Calculated properties

monoclinic Ga2AlB2P5 (Cm, No. 8) / PBEsol / energy of formation: -0.28 eV/atom
tetragonal La6MnZnN2 (I4/mmm, No. 139), +2.4% biaxial strain in the (110) plane / TM / density of states within about 0.2 eV of the Fermi level: 0.937 states/eV per atom / spin polarisation near the Fermi level: -3.63 % / largest spin moment on one atom: 3.820 μB
monoclinic gadolinium vanadate (GdVO4) (P2/c, No. 13), on the lattice of GdTaO4 / CHGNet 0.3.0 (machine-learned potential) (remark: without LO-TO splitting) / top optical phonon: 790 cm-1; vs expt.: unstrained GdVO4 (I41/a): highest zone-centre phonon = 830 cm⁻¹ (Raman)
orthorhombic Ag2SnGeTe4 (Fmm2, No. 42) / PBEsol (remark: without LO-TO splitting) / top optical phonon: 216 cm-1
hexagonal IrZnIn2 (P63/mmc, No. 194) / optB88-vdW / density of states within about 0.2 eV of the Fermi level: 0.232 states/eV per atom
trigonal NbW3Mo2C3 (P3m1, No. 156) / PET-MAD-S 1.6 (machine-learned potential) / elastic constant C44: 109.3 GPa / Poisson's ratio (Hill average): 0.309 / longitudinal speed of sound in a polycrystal: 5.877 km/s / transverse speed of sound in a polycrystal: 3.089 km/s / elastic Debye temperature: 440.6 K
tetragonal TiNiSb (P4/nmm, No. 129) / LAK / volume: 17.2 Å³/atom; vs expt.: TiNiSb (F-43m): volume = 16.92 Å³/atom (diffraction)
CsLiMnTe2 (I-4m2), +1.6% biaxial strain in the (001) plane, other dimensions held / r2SCAN (remark: not the ground state) / largest spin moment on one atom: 4.572 μB / energy relative to the unstrained cell: 2.698 meV/atom / mean in-plane stress, positive in tension: 0.787 GPa
monoclinic SnPbYI7 (Cm, No. 8) / rev-vdW-DF2 / energy of formation: -1.27 eV/atom
rhombohedral rubidium dichloroiodide (RbICl2) (R-3m, No. 166) / PET-OMat-S (machine-learned potential) / volume: 36.4 Å³/atom
tetragonal Na2ScGaS4 (I-4, No. 82) / r²SCAN+D3(BJ) / static permittivity: 7.9
tetragonal Y2Zr2Zn3Cd (I4mm, No. 107) / PBEsol / density of states within about 0.4 eV of the Fermi level: 0.808 states/eV per atom / shear modulus (Hill average): 33.77 GPa / Young's modulus (Hill average): 89.58 GPa / highest zone-centre vibration of the computed cell: 203.5 cm⁻¹ / energy of mixing from YZrZn2 and YZrCd2 in the P4/mmm structure: 15.37 meV/atom / Poisson's ratio (Hill average): 0.327
rhombohedral Zn3Ga2O6 (R3m, No. 160) / RS-DDH / calculated smallest direct gap: 3.447 eV
ScHfTi4 (P-6) / r²SCAN+SOC / energy of formation: 0.04 eV/atom
L21 FeCo2Ga / r2SCAN / lattice constant a: 5.671 Å / density: 8.865 g/cm³ / mean distance to the nearest neighbour: 2.456 Å / shortest distance from Fe to its first shell of neighbours: 2.456 Å / longest distance from Fe to its first shell of neighbours: 2.456 Å; vs expt.: a = 5.737 Å (298 K)
trigonal Mo2STe3 (P-3m1, No. 164) / rVV10 (remark: without LO-TO splitting) / top optical phonon: 363 cm-1
triclinic Ag2InGaSeTe3 (P1, No. 1), at 4 GPa / MACE-MPA-0 (machine-learned potential) (remark: without LO-TO splitting) / top optical phonon: 230 cm-1
HfZr3Ta4N4 (I4mm) / PBEsol / density of states within about 0.4 eV of the Fermi level: 0.442 states/eV per atom
hexagonal SrCuGe (P63/mmc, No. 194), -0.8% biaxial strain in the (11-20) plane / HSE06 (remark: without LO-TO splitting) / top optical phonon: 216 cm-1
rhombohedral aluminum nitride (AlN) (R3m, No. 160), +0.8% uniaxial strain along [0001] / rSCAN / volume: 10.4 Å³/atom; vs expt.: unstrained AlN (P63mc): volume = 10.43 Å³/atom (diffraction)
trigonal RbLiHfF6 (P312, No. 149) / HSE06 / energy of formation: -3.62 eV/atom
chalcopyrite-type CuPN2, -2.4% uniaxial strain along [001] / PBEsol (remark: without LO-TO splitting) / top optical phonon: 991 cm-1
cubic K2SnTaO6 (Fm-3m, No. 225) / PBEsol (remark: without LO-TO splitting) / top optical phonon: 837 cm-1
cubic V2MoFe (Fm-3m, No. 225) / r2SCAN (remark: doubtful) / mean Fermi velocity: 2.527 10⁵ m/s